Compound & Space group & System & Functional & Remark & Result & expt. \\
\hline
ReNb2S6 & - & free-standing 2D crystal & DFT (PBEsol) & - & density of states within about 0.2 eV of the Fermi energy 0.393 states/eV per atom & - \\
TaMoS$_2$Se$_2$ & - & two-dimensional structure & DFT (PBE) & - & density of states within about 0.2 eV of the Fermi energy 0.408 states/eV per atom & - \\
SnGeSTe & R3m & +1.12% shear strain between [1-100] and [0001] & optB88-vdW & doubtful & hole conductivity effective mass (directional harmonic mean) 0.139 m_0 & - \\
SnGeSi$_2$O$_8$ & P3 & - & rigid-ion Morse (force field) & - & atomic volume 19.1 Å³/atom & - \\
Ba$_2$SrTi$_3$O$_9$ & P4/mmm & - & MACE-MPA-0 (machine-learned potential) & - & formation energy -3.24 eV/atom & - \\
CdZn$_5$O$_6$ & Cm & (010) plane strained biaxially by -3% & HSE06@PBE & - & calculated lowest direct bandgap 2.080 eV & - \\
MoN (molybdenum mononitride) & P6$_3$/mmc & under uniaxial strain of +0.8% in the [0001] direction & DFT-LDA & - & density of states within about 0.2 eV of the Fermi energy 0.384 states/eV per atom & - \\
PtNi3AuZn3 & P-4m2 & +1.6% biaxial strain in the (100) plane, other dimensions held & DFT (PBE) & doubtful: the average over energy may be far from the value at the Fermi level itself, and can even change the other way & density of states within about 0.2 eV of the Fermi energy 0.689 states/eV per atom & - \\
YNbN$_2$S & P-6m2 & - & DFT (PBE) & - & atomic volume 15.0 Å³/atom & - \\
Al$_2$SbAs & P-4m2 & - & DFT (PBEsol) & - & wavenumber of the lowest-lying optical phonon at the Brillouin zone centre (negative if imaginary) 73.59 1/cm & - \\
PbSiC$_2$ & R3m & - & DFT (PBEsol) & - & cell length a 3.388 Å; cell parameter along the c axis 16.87 Å; crystallographic density D$_x$ 7.702 g/cm^3; nearest-neighbor distance averaged over all atoms 1.969 Å & - \\
Fe$_3$Co$_4$Pt & I4/mmm & - & DFT-LDA & - & density of states within about 0.2 eV of the Fermi energy 0.921 states/eV per atom; near-E$_F$ spin polarization -34.00 %; largest local spin magnetic moment μ$_{spin}$ 2.701 μ_B & - \\
SnMoS$_4$ & P-6m2 & (0001) plane strained biaxially by +1.2% & r2SCAN+rVV10 & - & strain energy E$_s$ 4.350 meV atom⁻¹; avg. in-plane stress (+ = tension) 2.884 GPa & - \\
Ba$_2$YPaO$_6$ & Fm-3m & P = 10 GPa & r2SCAN meta-GGA & - & cell length a 8.602 Å; crystallographic density D$_x$ 7.206 g/cm^3; nearest-neighbor distance averaged over all atoms 2.316 Å; distance from yttrium to the closest atom in its first coordination shell 2.172 Å; maximum first-shell bond length around yttrium 2.172 Å; relative change in volume ΔV/V$_0$ -6.548 % & Ba2YPaO6 (Fm-3m) at ambient pressure: a = 8.718 Å (X-ray powder camera) \\
In$_2$PN & P3m1 & P = 2 GPa & PET-OMAD-S+D3(BJ) (machine-learned potential) & - & atomic volume 19.3 Å³/atom & - \\
KAuTe$_5$ & Ibam & - & MACE-MPA-0+D3(BJ) (machine-learned potential) & doubtful: it relaxed to a cell whose proportions differ from the given one's by over 8% & wavenumber of the lowest-lying optical phonon at the Brillouin zone centre (negative if imaginary) -27.03 1/cm & - \\
InGa$_2$Al$_3$N$_6$ & P3m1 & (11-20) plane strained biaxially by -0.8% & HSE06@PBE & - & calculated lowest direct bandgap 2.265 eV & - \\
AgNiCu$_2$ & R-3m & - & DFT (PBEsol) & - & formation energy 0.12 eV/atom & - \\
Sr$_2$ZrNbO$_6$ & Amm2 & P = 2 GPa & RPBE & - & atomic volume 14.1 Å³/atom & - \\
rock-salt MgS & Fm-3m & -1.5% biaxial strain in the (001) plane & DFT (PBE) & - & atomic volume 17.4 Å³/atom & unstrained MgS (Fm-3m): volume = 17.61 Å³/atom (diffraction) \\
MgGd$_6$Si$_2$S$_{14}$ & P3 & - & PBE+U & - & atomic volume 21.5 Å³/atom & - \\
SnSiO$_4$ & Pnc2 & - & DFT (PBEsol) & - & hole conductivity effective mass (directional harmonic mean) 1.887 m_0; G$_{VRH}$ 89.89 GPa; E$_{Hill}$ 237.1 GPa; ν$_{VRH}$ 0.319; polycrystalline P-wave velocity 7.532 km s⁻¹ & - \\
WMoTa$_2$S$_8$ & P3m1 & P = 2 GPa & PBE+D3(BJ) & - & relative change in volume ΔV/V$_0$ -3.346 % & - \\
NaPdCdGa$_2$ & P4/nmm & - & DFT (PBEsol) & - & formation energy -0.25 eV/atom & - \\
CoCrS2Br2 & - & sheet, +0.5% biaxial strain in its plane & DFT (PBE) & doubtful & vacuum work function 5.75 eV & - \\
BaMnSb$_2$ & I4/mmm & P = 1.5 GPa & DFT (PBE) & - & magnetic moment 0.00 μB/atom & - \\
Ca$_2$MgF$_6$ & Immm & - & SevenNet-0 (machine-learned potential) & without LO-TO splitting & highest Γ-point phonon frequency 383 1/cm & - \\
CaPbSn$_2$O$_6$ & Amm2 & - & DFT (PBE) & - & electron effective mass 0.25 m_0 & - \\
VSTe & P-3m1 & - & DFT-LDA & - & magnetic moment 0.00 μB/atom & - \\
MgZnO$_2$ & P4/mmm & (100) plane strained biaxially by -2.25% & PET-OMat-S (machine-learned potential) & - & atomic volume 9.6 Å³/atom & - \\
SrScFeO$_4$ & P2$_1$2$_1$2$_1$ & - & PBE+U & - & largest local spin magnetic moment μ$_{spin}$ 4.180 μ_B & - \\
Pd$_3$Au$_5$ & I4/mmm & - & EAM (force field) & - & atomic volume 16.1 Å³/atom & - \\